Computed values

We ran HSE06 hybrid DFT on Sn7Te3S10Cl8 (#1) and found that its computed band gap is 0.63 eV.
When CaAl2GeO6 (#14) is calculated with r2SCAN meta-GGA, the shear modulus is 77 GPa and the Young's modulus is 196 GPa.
When AuAlTe2 (I-42d) is calculated with r2SCAN meta-GGA, the density is 6.63 g/cm³ and the cohesive energy is 3.23 eV/atom.
We ran r2SCAN meta-GGA on In4S3 (Pnma) and found that its volume is 28.6 Å³ per atom.
When Ba2Ir3O9 (#197) is calculated with r2SCAN meta-GGA, the net moment is 0.00 μB per atom.
When LaFeGe2O7 (#14) (temperature: 300) is calculated with Boltzmann equation in PET-OMat, on a structure that the potential relaxed and DFT didn't, the mean lattice thermal conductivity at 300 K by the Boltzmann equation in a learned potential is 3.72 W/(m K), the lattice thermal conductivity in its best direction at 300 K by the Boltzmann equation in a learned potential is 4.56 W/(m K), the lattice thermal conductivity in its worst direction at 300 K by the Boltzmann equation in a learned potential is 3.14 W/(m K), the ratio of the best direction's lattice thermal conductivity to the worst's at 300 K by the Boltzmann equation in a learned potential is 1.45, the mean lattice thermal conductivity with one isotope of each element at 300 K by the Boltzmann equation in a learned potential is 3.73 W/(m K) and the mean width of the phonons, as a share of their frequency, at 300 K by the Boltzmann equation in a learned potential is 1.90 %.
When YFe3IrAs12 (#148) (temperature: 300) is calculated with r2SCAN meta-GGA, the lattice thermal conductivity in its best direction at 300 K by the Boltzmann equation in r2SCAN is 1.47 W/(m K), the mean lattice thermal conductivity with one isotope of each element at 300 K by the Boltzmann equation in r2SCAN is 1.42 W/(m K), the share of the heat-carrying phonons' scattering that is by four-phonon collisions at 300 K by the Boltzmann equation in r2SCAN is 21.6 %, the free path beyond which half of the heat is carried at 300 K by the Boltzmann equation in r2SCAN is 3.0 nm, the lattice thermal conductivity along a at 300 K by the Boltzmann equation in r2SCAN is 1.38 W/(m K) and the lattice thermal conductivity along b at 300 K by the Boltzmann equation in r2SCAN is 1.38 W/(m K).
When VO(SO4) (P4/n) is measured, the volume is 11.48 Å³/atom (diffraction). We ran r2SCAN+U on α-VO(SO4) (P4/n) and found that its volume is 11.4 Å³ per atom.
We ran r2SCAN+rVV10 on Li3Ti4Pd2Pt2In3Sn (#8) and found that its volume is 16.4 Å³ per atom.
When TaPd2 (Immm) is measured, the volume is 15.36 Å³/atom (diffraction). We ran r2SCAN+rVV10 on TaPd2 (#71) and found that its volume is 15.4 Å³ per atom.
When Ba2Y2O5 (C2/m) is calculated with DD-r2SCANH with spin-orbit coupling, the excess of the least direct gap over the band gap by DD-r2SCANH is 0.17 eV.
We ran Boltzmann equation in r2SCAN on La2Lu(BO3)3 (P21/c) (temperature: 300) and found that its mean width of the phonons, as a share of their frequency, in r2SCAN at 300 K is 2.4 % and its share of the lattice thermal conductivity that is tunnelling between modes at 300 K by the Boltzmann equation in r2SCAN is 22.22 %.
When PtAu2Al6 (#71) is calculated with DFT (PBEsol), the density is 7.81 g/cm³ and the states at Fermi level is 0.33 per eV per atom.
When AgCuZnSiTe4 (Pc) is calculated with r2SCANh, the energy of formation is -0.28 eV per atom.
When Tb7P2S6 (#225) is calculated with r2SCAN meta-GGA, the energy of formation is -2.29 eV per atom.
When SrPbMgMoO6 (#82) is calculated with r2SCAN meta-GGA, the volume is 12.4 Å³ per atom.